Computed values

At the DFT (PBE) level, RbZn₄As₃ in P4/mmm shows a net magnetization of 0.00 μB per atom.

According to vdW-DF3-opt2, P₂Se₂S in Cmc2₁ has an enthalpy of formation of -0.04 eV atom⁻¹.

As measured, HfV2 (Fd-3m) has a volume of 16.80 Å³/atom (diffraction). According to r2SCAN meta-GGA, HfV2 in I41/amd has an atomic volume of 16.8 Å3/atom.

According to r2SCAN+rVV10, La₂NBr₃ in Ibam has a mass per unit volume of 5.42 g/cm3, an E_compound − E_competing phases of 20 meV per atom and an atomization energy per atom of 5.18 eV atom⁻¹.